A neutral Se-site vacancy (V$_{Se}$) (4-fold site) in cubic Co$_4$InSe$_8$ (cobalt indium selenide) in F$\bar{4}$3m (26-site supercell) was studied in r2SCAN, where its near-Fermi-level density of states (DOS, window half-width ≈ 0.4 eV) equals 0.555 states/eV per atom.
A free-standing 2D crystal of Hf$_3$Zr$_2$Se$_{10}$ (hafnium zirconium selenide) was studied in optB86b-vdW, where its electron affinity equals 5.20 eV.
Within optB88-vdW, Pd on the Sc site (Pd$_{Sc}$) in thortveitite-type scandium pyrosilicate (dopant: Pd, 16.7%) is found to have a net spin magnetization integrated over the cell of 1 Bohr magnetons and a maximum local spin moment of 0.586 Bohr magnetons.
Ca substituting for K in KIn2ClBr2 in I4/mmm (1 in 5) was studied in r2SCAN, where its theoretical maximum gap around the Fermi energy equals 2.036 eV and its theoretical energy gap between occupied and unoccupied states equals 0.000 eV.
The (001) facet of tetragonal intermetallic Zr$_8$Au in I4/mmm (4.2-Å-thick slab) was studied in r2SCAN (remark: doubtful), where its near-Fermi-level density of states (DOS, window half-width ≈ 0.2 eV) equals 0.805 states/eV per atom.
The (010) surface of TaNb2Mo3 in Amm2 (8.0 Å film) was studied in HSE06, where its near-Fermi-level density of states (DOS, window half-width ≈ 0.2 eV) equals 0.722 states/eV per atom.
orthorhombic MgZn$_3$STe$_3$ in Amm2 was studied in r2SCAN, where its cell parameter a equals 4.259 angstrom, its unit cell dimension b equals 8.533 angstrom and its unit-cell edge length c equals 12.07 angstrom.
The (100) surface of FeAlO4 in I41md (9.3 Å film) was studied in r2SCAN (remark: not the ground state), where its magnetization M equals 0.52 Bohr magnetons per atom.
Within r2SCAN, the (010) facet of triclinic Sc$_5$SeS$_5$ in P$\bar{1}$ (5.5-Å-thick slab) is found to have a theoretical energy band gap of 0.00 eV.
Within r2SCAN, rhombohedral CdAl$_4$As$_4$Se in R3m is found to have a volume per atom of 23.8 Å^3/atom.
Within vdW-DF2, the (001) facet of cubic rhenium ditelluride in Pa$\bar{3}$ (9.8-Å-thick slab) is found to have a near-Fermi-level density of states (DOS, window half-width ≈ 0.2 eV) of 0.512 states/eV per atom.
The (100) facet of tetragonal Fe$_3$S (iron sulfide) in I$\bar{4}$ (8.9-Å-thick slab) was studied in HSE06, where its magnetization M equals 2.14 Bohr magnetons per atom.
Within PET-MAD-S 1.6 (machine-learned potential), Pb substituting for Ge in Be2SnGeP4 in I-4 (1 in 4) is found to have a ΔE$_{sub}$ of 1.03 eV.
orthorhombic caesium lead iodide in Cmcm was studied in PBEsol, where its volume per atom equals 44.3 Å^3/atom. When CsPbI3 (Pnma) is measured, the volume is 44.51 Å³/atom (295 K, diffraction).
Within r2SCAN+rVV10, neutral Cu on the Pb site (Cu$_{Pb}$) in triclinic CuPbAsO$_4$ in P$\bar{1}$ (28-site supercell) is found to have a theoretical maximum gap around the Fermi energy of 2.050 eV and a theoretical energy gap between occupied and unoccupied states of 0.044 eV.
Within r2SCAN, cubic intermetallic Ti$_4$Au$_4$Al$_3$Tl in P$\bar{4}$3m (remark: doubtful) is found to have a harmonic mean of the directional hole effective masses of 0.902 m₀.